formula & space group & system & theory & remark & result & measured \\
\hline
BaSr2Zn & P4mm & - & r²SCAN & - & enthalpy of formation -0.1 eV/atom & - \\
CaCd3F4Cl4 & Pm & - & r²SCAN+D3(BJ) & - & V/N 19 Å3/atom & - \\
AuAg₂Zn intermetallic & I4/mmm & - & PBEsol & - & frequency of the lowest Γ-point optical mode (negative values denote imaginary frequencies) 94.05 cm^-1; basal-plane ρ_e-ph at 300 K 5.189 μΩ cm; phonon-limited electrical resistivity ρ_c at 300 K 5.059 μΩ cm; λ_ep 0.310; electronic mean free path at T = 300 K 17.48 nm & - \\
As₄Hg₂SiSn & I4̄ & +2% biaxial strain in the (001) plane, other dimensions held & PBEsol & without LO-TO splitting & top zone-centre optical mode 338 cm^-1 & - \\
CdIn2SiO6 & R-3 & - & PBEsol & - & elastic stiffness coefficient c13 72.86 GPa; elastic stiffness coefficient c33 248.1 GPa; elastic stiffness coefficient c44 53.96 GPa; Poisson's ratio ν_H in the Hill approximation 0.305; isotropic aggregate V_P 6.084 km/s; shear sound speed (polycrystalline) 3.223 km/s & - \\
CaGaTaO5 & C2/c & - & PBEsol & - & average electron effective mass 0.72 mₑ & - \\
cadmium beryllium selenide CdBeSe₂ & I4̄2d & - & PBEsol & - & K_0 64 GPa & - \\
Ta₂MoPd intermetallic & Fm3̄m & on the lattice of Hf2MoPd & LDA & - & N(E) within ~0.2 eV of E_F 1.058 states/eV per atom; average Fermi velocity 3.551 10⁵ m/s & - \\
ordered Sc₀.₅In₀.₅N & P4mm & - & SCAN & - & average electron effective mass 0.34 mₑ & - \\
Ti₂Li intermetallic & I4/mmm & on the lattice of Ti2Ag & PET-OMAD-S (machine-learned potential) & - & frequency of the lowest Γ-point optical mode (negative values denote imaginary frequencies) 202.2 cm^-1 & - \\
AsGa₃Sb₂ & Pmm2 & - & HSEsol & - & computed direct gap E_g,dir 0.601 eV & - \\
ordered Mg₀.₅Cd₀.₅Sc & P4/mmm & on the lattice of MgSc2In & PET-OMat-S (machine-learned potential) & without LO-TO splitting & top zone-centre optical mode 260 cm^-1 & - \\
GeMg₄Se₅ & I4/m & - & HSE06 & doubtful: the cell's symmetry or starting geometry may have kept it from a lower structure & computed direct gap E_g,dir 1.734 eV & - \\
BaO₆ScSrTa & Cm & - & LDA & doubtful & hole eff. mass (directional harmonic avg.) 1.766 mₑ & - \\
gadolinium orthoarsenate & I4₁/amd & - & SOGGA & - & largest local spin magnetic moment μ_spin 6.793 μ_B & - \\
Ag₃FO₄Se & P4̄3m & - & optPBE-vdW & - & enthalpy of formation -0.7 eV/atom & - \\
Ni4N & Pm-3m & -1.6% biaxial strain in the (001) plane & r²SCAN & - & N(E) within ~0.2 eV of E_F 1.357 states/eV per atom; spin polarization near E_F -63.57 %; largest local spin magnetic moment μ_spin 0.778 μ_B; strain energy 7.385 meV per atom; mean in-plane normal stress in the tension-positive convention -7.640 GPa & - \\
Ti₄V intermetallic & I4/m & - & HSE06 & - & V/N 17 Å3/atom & - \\
Y₆Zn₃AlGa₂ intermetallic & Immm & +2.4% uniaxial strain along [001] & HSE06 & - & V/N 23 Å3/atom & - \\
MnCo2Al & Fm-3m & -0.8% biaxial strain in the (001) plane & r²SCAN & - & D_calc 7.367 g cm⁻³; average nearest-neighbor distance ⟨d_NN⟩ 2.446 Å; shortest Al–neighbor distance in the first coordination shell 2.446 Å; longest Al bond length in the first coordination shell 2.446 Å; out-of-plane strain normal to (001) 0.882 % & - \\
2H-CuO₂Y & P6₃/mmc & +1.6% biaxial strain in the (10-10) plane & WC & - & strain energy 5.600 meV per atom; mean in-plane normal stress in the tension-positive convention 4.008 GPa & - \\
I₃Li₆N & P3̄m1 & - & r²SCAN & - & hole eff. mass (directional harmonic avg.) 1.249 mₑ & - \\
magnesium indium telluride & I4/m & - & r²SCAN & - & frequency of the lowest Γ-point optical mode (negative values denote imaginary frequencies) 47.35 cm^-1 & - \\
zinc-blende mercuric telluride & - & +3% uniaxial strain along [111] & PET-OMat-S (machine-learned potential) & - & V/N 38 Å3/atom & unstrained HgTe (F-43m): volume 34.01 Å³/atom (diffraction) \\